{"compound": "CaCu5-type ThCo5", "observed": "volume = 14.43 Å³/atom (diffraction)", "method": "DFT-PBE", "average volume per atom [Å^3/atom]": 14.2}
{"compound": "TiNiPd2", "space_group": "No. 123", "method": "DFT-r2SCAN", "average volume per atom [Å^3/atom]": 13.7}
{"compound": "NaGa2H7", "space_group": "No. 5", "method": "DFT-r2SCAN", "ΔH_f [eV/atom]": -0.04}
{"compound": "HfTiNbB6", "space_group": "No. 187", "method": "DFT-r2SCAN", "average volume per atom [Å^3/atom]": 9.2}
{"compound": "BaZnAs2", "space_group": "No. 44", "method": "DFT-HSE06", "computed lowest direct bandgap [eV]": 0.56}
{"compound": "UPt2GaGe", "space_group": "Cmme", "method": "DFT-r2SCAN", "highest magnetic moment on any atom [μ_B]": 2.52, "magnetization [T]": 0.00, "abs((N_↑ − N_↓)/(N_↑ + N_↓)) at E_F [%]": 0.0, "energy advantage of parallel spin alignment over the best alternative arrangement [meV per magnetic atom]": -5}
{"compound": "CrB-type NbB", "space_group": "Cmcm", "system": "no spin", "observed": "NbB (Cmcm): density = 7.5 g/cm³", "method": "DFT-PBE", "volumetric mass density [g cm⁻³]": 7.51, "cohesive energy [eV/atom]": 7.42, "total DOS at the Fermi energy [per eV per atom]": 0.25}
{"compound": "FeCo3Ga", "space_group": "R3m", "method": "DFT-r2SCAN", "net magnetization [μB/atom]": 1.58}